formula  symmetry  system  theory  remark  result  observed
Ti7NiSi8  Cm  +1.6% biaxial strain in the (100) plane  DFT (PBE)  -  calculated band gap 0.0 eV  -
Sn₃Cu₅Au₄  P3m1  -  DFT-LDA  -  density of states within about 0.4 eV of the Fermi level 0.257 states/eV per atom  -
Sr₂SiCO₆  R32  under biaxial strain of +1% in the (0001) plane  AM05  -  calculated smallest direct gap 3.404 eV  -
ZrAl₂CaSe₆  I-42m  -  DFT-LDA  doubtful: it includes the strain energy of another functional's geometry  energy of formation -0.9 eV/atom  -
Mn₂Sr₂O₅  Pbam  under biaxial strain of +1.5% in the (010) plane  r2SCAN meta-GGA  not the ground state  longest distance from O to its first shell of neighbours 2.030 Å; strain normal to the (010) plane -1.294 %  -
ordered Ga₀.₅Al₀.₅N  Pmn2₁  -  DFT (PBEsol)  -  lattice constant a 3.146 Å; lattice constant b 5.447 Å; lattice constant c 5.093 Å; density 4.746 g/cm³; mean distance to the nearest neighbour 1.902 Å  -
CdB₂HfO₆  R-3  under biaxial strain of +2.4% in the (0001) plane  DFT (PBE)  -  calculated smallest direct gap 4.215 eV  -
GaSe  P-6m2  -  PBE+D3(BJ)  -  calculated smallest direct gap 0.779 eV  smallest direct gap 2.13 eV (10 K, quoted from Cingolani 1988)